Computed values

compound	symmetry	system	expt.	theory	remark	volume [Å³ per atom]
Sc₂AsTe	P6₃/mmc	biaxial ε∥ = -2%, (0001) plane	-	PBEsol	-	21.5
C40 TaGe₂	-	pressure: 10 GPa	TaGe2 (P6222) at ambient pressure: volume 15.79 Å³/atom (diffraction)	HSE06	-	15.1
GeSn₄C	Cm	-	-	HSE06	-	25.5
GeSi₃	Cmcm	biaxial ε∥ = -0.75%, (001) plane	-	PBEsol	-	20.4
SrTiO₃	R-3	-	SrTiO3 (Pm-3m): volume 11.91 Å³/atom (diffraction)	r2SCAN	-	13.2
Rb₂PdH₄	P4₂/mnm	-	volume 20.60 Å³/atom (diffraction)	r2SCAN	-	21.1
TiNiSi₂	P4/nmm	-	-	LDA	-	12.8
Li₃VTe₄	P-43m	-	-	HSE06	doubtful: two programs disagree under PBEsol	36.0
MgCd₄Se₅	R3m	-	-	PET-OMAD-S (machine-learned potential)	-	27.7
γ-MgAgSb	-	-	MgAgSb (I-4c2): volume 22.27 Å³/atom (diffraction)	r2SCAN	-	22.9
white tin (Sn)	-	-	volume 27.06 Å³/atom (298 K, diffraction)	PBEsol	-	26.9
SiC	P3m1	biaxial ε∥ = +1.5%, (11-20) plane	unstrained SiC (R3m): volume 10.35 Å³/atom (diffraction)	GFN1-xTB (tight binding)	-	11.5
Sc₇InN₈	Cmmm	-	-	PBEsol	-	11.3
CaAlGa₃O₇	P1	+2% [010] uniaxial strain	-	PBEsol	doubtful: the cell isn't fully relaxed	13.3
MoGeSi	Cmmm	-	-	r2SCAN	-	14.2
Ti₃BC₃	P4/mmm	-	-	r2SCAN	-	9.9
Ta₃RuCN₃	Pm	-	-	r2SCAN	-	10.9
Ga₃AlNAs₃	Amm2	-	-	HSE06	-	19.7
TiAu5	Cmmm	at 5 GPa	-	r2SCAN	-	16.8
MoSSe	Cm	biaxial ε∥ = +2.25%, (100) plane	-	CHGNet 0.3.0+D3(BJ) (machine-learned potential)	-	18.9
YNi₂GeP	I4mm	-	-	PBEsol	-	14.6
MgZrZn	P4/nmm	-	-	r2SCAN+SOC	-	19.5
PtB	I4/mmm	-	PtB (P63/mmc): volume 9.91 Å³/atom (diffraction)	MS-B86bl	-	13.7
SrMg₅As₄	P-3m1	-	-	PBEsol	-	22.8
TaCo₂Cu	P4/mmm	-	-	LDA	-	11.6
MnInAl	P4₂/mmc	-	-	r2SCAN	not the ground state; doubtful	19.7
GaAlP₂	P3m1	-	-	GFN1-xTB (tight binding)	-	21.9
Mg₄STe₃	Amm2	-	-	TM	-	30.1
Cd₆Te₅Se	Cm	biaxial ε∥ = +2.25%, (010) plane	-	HSE06	-	35.1
beta-TeO₃	-	+1% [0001] uniaxial strain	unstrained TeO3 (R-3c): volume 11.35 Å³/atom (diffraction)	r2SCAN	-	11.6
CaZrSn₂O₇	C2	-	-	PBEsol	-	15.2
SnPb3STeSe2	Pmm2	-	-	PET-OMat-S (machine-learned potential)	-	30.5